{"formula": "FrHO", "sg": "Cmc2₁, orthorhombic", "xc": "DFT-r2SCAN", "theoretical max. energy gap near EF [eV]": 3.643, "theoretical HOMO-LUMO gap [eV]": 3.643}
{"formula": "K₂Sn₂S₅", "sg": "C2/c, monoclinic", "case": "neutral Vac_S (site 1 of 3), 36-atom cell", "xc": "RS-DDH", "theoretical max. energy gap near EF [eV]": 1.746, "theoretical HOMO-LUMO gap [eV]": 1.746, "experimental value": "undoped K2Sn2S5 (monoclinic, C2/c): band gap 2.36 eV"}
{"formula": "rocksalt magnesium selenide", "case": "Ni_Mg, 1 in 27", "xc": "DFT-HSE06", "theoretical max. energy gap near EF [eV]": 2.452, "theoretical HOMO-LUMO gap [eV]": 2.452, "net μ_spin per cell [μB]": 2, "highest spin magnetic moment among all atomic sites [μB]": 1.573, "experimental value": "undoped MgSe (zinc blende, F-43m): band gap 4.05 eV (300 K)"}
{"formula": "K2SiAs2", "sg": "Ibam", "case": "S substituting for As, 1 in 12", "xc": "r²SCAN+D3(BJ)-ATM", "theoretical max. energy gap near EF [eV]": 1.314, "theoretical HOMO-LUMO gap [eV]": 0.000}
{"formula": "molybdite (molybdenum(VI) oxide)", "case": "Se_O (site 3 of 3), 4.17% Se", "xc": "DD-RSH-CAM", "remark": "doubtful: the cells may differ in a second way, such as a distortion that only some of them made, so their differences needn't come from the stated change", "theoretical max. energy gap near EF [eV]": 2.427, "theoretical HOMO-LUMO gap [eV]": 2.427, "experimental value": "undoped MoO3 (orthorhombic alpha-MoO3, Pnma): band gap 3.2 eV"}
{"formula": "scheelite-type ScVO4", "sg": "I41/a", "case": "Pb substituting for V, 1 in 4", "xc": "DFT-HSE06", "theoretical max. energy gap near EF [eV]": 2.960, "theoretical HOMO-LUMO gap [eV]": 0.037, "net μ_spin per cell [μB]": 1, "highest spin magnetic moment among all atomic sites [μB]": 0.258, "experimental value": "undoped ScVO4 (I41/amd): optical gap 3.49 eV (77 K, lowest band of the luminescence excitation spectrum)"}
{"formula": "ilmenite-type cadmium metastannate", "case": "Br_O, 1 in 24", "xc": "DFT (LDA)", "theoretical max. energy gap near EF [eV]": 0.832, "theoretical HOMO-LUMO gap [eV]": 0.000, "experimental value": "undoped CdSnO3 (ilmenite, R-3): band gap 3.07 eV"}
{"formula": "indium phosphide (InP)", "xc": "DFT-PBEsol", "theoretical max. energy gap near EF [eV]": 0.643, "theoretical HOMO-LUMO gap [eV]": 0.643, "experimental value": "band gap 1.35 eV (cubic (-43m))"}